DFT results

vanadium diboride (VB₂) (R3̄m, No. 166), same cell size and shape as CrB₂ | optB88-vdW | calculated band gap 0.00 eV [observed: unstrained VB2 (phase not stated): band gap = 0 eV (metallic, no gap)]
NaCuMnSe2 (Cm), -1.6% biaxial strain in the (001) plane | r2SCAN | maximum spin magnetic moment on a single atom 4.229 μB | total energy per atom referenced to zero strain 3.545 meV atom⁻¹ | mean in-plane normal stress in the tension-positive convention -1.706 GPa
FeBr3 (R-3) | r²SCAN+rVV10 | a 6.415 angstrom | length of lattice vector c 18.25 angstrom | D_calc 4.529 g/cc | average nearest-neighbor distance 2.534 angstrom | shortest bond length from Fe to its first coordination sphere 2.534 angstrom | longest Fe–X distance (X = first-shell neighbor) 2.538 angstrom [observed: a = 6.42, c = 18.4 Å (α-TiCl3 type, X-ray diffraction), density = 4.5 g/cm³ (hexagonal)]
ordered In₀.₂₅Sc₀.₇₅N (R3m, No. 160), +1.2% equibiaxial strain in (0001) | SevenNet-l3i5 (machine-learned potential) | total energy per atom referenced to zero strain 3.230 meV atom⁻¹ | mean in-plane normal stress in the tension-positive convention 2.824 GPa
In₃GaBN₅ (R3m, No. 160) | PET-OMat-S (machine-learned potential) | minimum optical phonon frequency ω_min at the Γ point (imaginary modes negative) -228.3 cm⁻¹
silver aluminum diselenide (AgAlSe₂) (Amm2, No. 38) | PBEsol (remark: doubtful: it relaxed to a cell whose proportions differ from the given one's by over 8%) | volume 24.6 Å^3/atom [observed: AgAlSe2 (I-42d): volume = 23.83 Å³/atom (diffraction)]
indium(III) nitride (InN) (P4₂/mnm, No. 136) | PBEsol | c44 42.73 GPa | VRH Poisson's ratio 0.340 | empirical Vickers hardness estimate 6.752 GPa | polycrystalline P-wave velocity 5.294 km/s | polycrystalline transverse sound velocity 2.604 km/s | elastic-constant Debye temperature T_D 343.9 K [observed: InN (wurtzite, P63mc): Knoop hardness = 1140 kgf/mm², Debye temperature = 660 K (calorimetric, calorimetry)]
PdLi₈ intermetallic (I4/mmm, No. 139) | SG4 | E_form -0.09 eV atom⁻¹
GaBPAs (R3m, No. 160), +2.4% equibiaxial strain in (0001) | PET-MAD-S 1.6 (machine-learned potential) | volume 17.5 Å^3/atom
ordered HfS₀.₈Se₁.₂ (C2/m, No. 12) | r²SCAN0 | calculated band gap 2.22 eV [observed: HfS0.8Se1.2 (alloy, CdI2-type layered hexagonal, P-3m1): band gap = 1.54 eV (300 K, optical absorption)]
BaSe₂Mo₂O₁₁ (Cmc2₁, No. 36) | r2SCAN | electron effective mass m* 2.17 m0
Cs3NaS4 (Immm) | AM05 | m_h* (harmonic average over directions) 1.282 m0
Cu₄FeAl₅ intermetallic (P4/mmm, No. 123) | PBEsol | optical reflectance for 589 nm light 69.01 % | optical extinction coefficient at a wavelength of 589 nm 4.716 | optical extinction coefficient at a wavelength of 193 nm 2.200
ordered Hf₀.₅Ti₀.₅SnS₄ (C2/m, No. 12) | HSE12s | calculated minimum direct band gap 1.047 eV
Y2Ni4AlSi3 (P-4m2), -1.6% biaxial strain in the (001) plane | r2SCAN | out-of-plane strain normal to (001) 1.762 %
aluminum bismuth selenide Al₂Bi₂Se₅ (P3̄m1, No. 164) | r²SCAN+rVV10 | E_form -0.51 eV atom⁻¹